ScAuGa intermetallic [P-6m2] by PBEsol => V/N 17.9 A^3/atom
Te [Pm-3m], under 1.5 GPa by PET-OMat-S (machine-learned potential) => V/N 31.8 A^3/atom [lab value: Te (P3221) at ambient pressure: volume 33.77 Å³/atom (diffraction)]